DFT results

When WSiC$_2$ (space group P-4m2) is calculated with r²SCAN, the cell volume per atom is 11.8 A^3/atom.
In the lab, GaP (F-43m) shows a volume of 20.24 Å³/atom (diffraction). When GaP (gallium(III) phosphide) is calculated with PET-OMAD-S (machine-learned potential), the cell volume per atom is 20.1 A^3/atom.